- In₄AlP₃Sb₂ in No. 44: DFT-r2SCAN hole effective mass m_h* harmonically averaged over directions 0.121 m_e
- SrCu₂BiF₈ in No. 2: DFT-r2SCAN ΔE_f -2.56 eV per atom
- TiW₂Al₅ in No. 123: BEEF-vdW volume per atom 15.4 Å³/atom
- MgV₂B₆ in No. 191: PET-MAD-S 1.6 (machine-learned potential) ΔE_f -0.58 eV per atom
- TiCo₅ in No. 8, +1.5% (010) biaxial strain, out-of-plane dimension fixed: PBEsol+DMFT maximum long-time d-shell magnetic moment in the paramagnetic phase 0.551 μB, max. d-shell μ_inst 1.628 μB, quasiparticle mass enhancement factor m*/m_b 1.821
- TiRhAgAl in No. 119: PET-OMat-S (machine-learned potential) ΔE_f -0.36 eV per atom
- CO₂ in No. 166: DFT (LDA) hole effective mass m_h* harmonically averaged over directions 2.378 m_e, VRH shear modulus G 7.23 GPa, VRH-averaged elastic modulus E 18.72 GPa, c11 27.46 GPa, c12 14.76 GPa [experiment: CO2 (solid, Pa-3): Young's modulus 13.12 GPa (80 K)]
- Sr₂LuBiO₆ in No. 12, under biaxial strain of +1.6% in the (010) plane: DFT-HSE06 calculated smallest direct gap 3.761 eV, strain energy 5.817 meV per atom, average in-plane stress (tensile positive) 4.183 GPa
- TiTa₃ in No. 225: BEEF-vdW volume per atom 18.0 Å³/atom
- Ba₃Sn₂Ge₂ in No. 71: PET-OMat-S (machine-learned potential) volume per atom 35.2 Å³/atom
- AlF3 in Pm-3m: PET-OMAD-S (machine-learned potential) volume per atom 11.8 Å³/atom [experiment: AlF3 (R-3c): volume 10.92 Å³/atom (diffraction)]
- CaSiF₆ in No. 148, [0001] axis strained uniaxially by -2%: DFT-PBEsol strong-absorption onset (α = 10 μm⁻¹) 8.871 eV, reflectance R at λ = 589 nm 2.735 %, real refractive index (589 nm) 1.396, optical constant k at λ = 589 nm 0.000, real refractive index (193 nm) 1.482, optical constant k at λ = 193 nm 0.000